wolframite-type indium niobate, substitutional Ru impurity at the In site, 1/4 substitution | DFT (r2SCAN) (remark: doubtful) | calculated largest energy gap near the Fermi level 1.148 eV
CsCl-type TmCd | hybrid DFT (HSE06) | N(E) within ~0.2 eV of EF 2.470 states/eV per atom | degree of spin polarisation around EF -81.18 % | max. atomic spin moment ms 1.559 μB
intermetallic Rh3CuAl2 (space group P4/mmm), neutral Cu antisite on the Rh site (8-fold site), cell size N_atoms = 24 | DFT (r2SCAN) | N(E) within ~0.4 eV of EF 0.408 states/eV per atom
intermetallic WPd3 (space group I4/mmm), (100) slab, slab thickness = 7.7 Å | DFT (PBEsol) | N(E) within ~0.2 eV of EF 0.767 states/eV per atom
AuBiTe3 (space group Cmc21) | DFT (PBEsol) (remark: doubtful: the gap is so narrow that the bands may be inverted) | directionally averaged hole effective mass (harmonic mean) 0.262 m_0
intermetallic Ca2YZn3, thin film exposing the (110) face, ~8 Å thick, outermost Ca replaced by Ba | DFT (r2SCAN) (remark: doubtful) | N(E) within ~0.2 eV of EF 0.712 states/eV per atom
La6AlBi (space group P4/mmm), neutral La vacancy (next to 4 Bi and 8 La), 32-atom cell | DFT (r2SCAN) | N(E) within ~0.4 eV of EF 1.205 states/eV per atom
KCaSbI6 (space group P312) | DFT (PBEsol) | bulk modulus K 10 GPa
lanthanum vanadium rhodium arsenide (La2VRh3As4) (space group P-4m2), neutral interstitial H atom, cell size N_atoms = 30 | DFT (r2SCAN) | N(E) within ~0.4 eV of EF 0.453 states/eV per atom | degree of spin polarisation around EF 8.40 % | total spin magnetic moment of the cell 6.494 μB | max. atomic spin moment ms 2.084 μB
lanthanum zirconium oxide (La4Zr3O12) (space group R-3), neutral missing Zr atom (site 1 of 2), cell size N_atoms = 38 | DFT (r2SCAN) | average nearest-neighbor outward relaxation at the defect site 0.137 Å | maximum host-atom displacement 0.284 Å
LiMnIrO6 (space group P312), (11-20) surface, 10.0 Å film | hybrid DFT (HSE06) (remark: doubtful: it includes the strain energy of another functional's geometry) | surface energy per unit area -0.07 J/m²
SrAg2Zn (space group R3m), (11-20) surface, 9.1 Å film | DFT (PBEsol) | N(E) within ~0.2 eV of EF 0.413 states/eV per atom
strontium titanium chromium oxide (Sr2TiCrO6) (space group Fm-3m), substitutional Cl impurity at the O site, 1/24 substitution | DFT (PBEsol) | N(E) within ~0.4 eV of EF 0.261 states/eV per atom | degree of spin polarisation around EF 98.05 % | total spin magnetic moment of the cell 9 μB | max. atomic spin moment ms 1.827 μB
YTaO4 (yttrium tantalate) (space group I41md) | GW (G0W0 from PBEsol) | calculated VBM–CBM gap 4.88 eV; vs observed: YTaO4 (P2/c): optical gap 5.1 eV (at an unstated temperature, from absorption and luminescence, on a powder)
As2Te3 (arsenic telluride) (space group P-1), substitutional Bi impurity at the As site (3-fold site), 1/20 substitution | MS1 (remark: doubtful: it includes the strain energy of another functional's geometry) | energy of substitution -0.36 eV
lanthanum ruthenium germanide (LaRuGe) (space group P4/nmm), (100) slab, slab thickness = 17.2 Å | r2SCAN+SOC | N(E) within ~0.2 eV of EF 0.739 states/eV per atom
intermetallic TiNb2Ga2 (space group P4/mbm) | DFT (r2SCAN) | N(E) within ~0.2 eV of EF 0.749 states/eV per atom
cesium copper fluoride (CsCuF3) (space group P4/mbm), (100) slab, slab thickness = 6.4 Å | hybrid DFT (HSE06) | calculated VBM–CBM gap 3.85 eV
calcium magnesium nitride (Ca6Mg2N) (space group Fm-3m), neutral missing N atom, relative to the pure elements, supercell of 36 atoms | rMS-RPBEl (remark: doubtful: it includes the strain energy of another functional's geometry) | E_f 2.32 eV
potassium scandium selenide (KScSe2) (space group R3m), (11-20) slab, slab thickness = 5.9 Å | mBEEF | EA 2.93 eV
ordered Cd0.5Hg0.5S (space group Pna21), substitutional P impurity at the S site (site 2 of 2), 1/16 substitution | DFT (PBEsol) | energy of substitution 1.84 eV
intermetallic Rh7Co (space group Fm-3m), substitutional Fe impurity at the Co site, 1/4 substitution | hybrid DFT (HSE06) (remark: not the ground state) | N(E) within ~0.4 eV of EF 0.712 states/eV per atom | degree of spin polarisation around EF -2.32 % | total spin magnetic moment of the cell 15.63 μB | max. atomic spin moment ms 3.808 μB
ReSeTe, substitutional As impurity at the Se site (site 1 of 2) in a sheet, 1/12 substitution | DFT (r2SCAN) | energy of substitution 1.03 eV
indium bismuth selenide (InBiSe2) (space group R3m) | HSEsol | calculated Eg^dir 0.792 eV
cobalt nickel silicide (Co3NiSi2) (space group Pmn21), neutral Ni antisite on the Si site (next to 8 Co and 2 Ni), cell size N_atoms = 24 | DFT (r2SCAN) | average nearest-neighbor outward relaxation at the defect site 0.010 Å | maximum host-atom displacement 0.061 Å
ordered CaCuP0.5As0.5 (space group P-6m2), neutral Cu antisite on the Ca site, relative to the pure elements, supercell of 24 atoms | r2SCAN+D3(BJ) (remark: doubtful: it includes the strain energy of another functional's geometry) | E_f 3.84 eV
hafnium zirconium nitride (HfZr6N7) (space group C2/m), neutral missing Zr atom (site 1 of 3), relative to the pure elements, supercell of 28 atoms | DFT (PBEsol) | E_f 3.42 eV
intermetallic Ta3W4 (space group I4/mmm), (101) slab, slab thickness = 9.5 Å | r2SCAN+SOC | N(E) within ~0.2 eV of EF 0.849 states/eV per atom
intermetallic TiMoPd6 (space group Pmm2), neutral missing Pd atom (site 3 of 4), cell size N_atoms = 32 | DFT (r2SCAN) | average nearest-neighbor outward relaxation at the defect site -0.048 Å | maximum host-atom displacement 0.110 Å
ordered In0.25Ga0.75N (space group P-4m2), neutral missing In atom, cell size N_atoms = 32 | DFT (r2SCAN) | total spin magnetic moment of the cell 3 μB | max. atomic spin moment ms 0.581 μB
V3WCo4Ge4 (space group Pm) | DFT (r2SCAN) | V/N 12.7 Å³ per atom
cesium silver sulfide (CsAgS3) (space group C2/c) | DFT (LDA) | V/N 25.0 Å³ per atom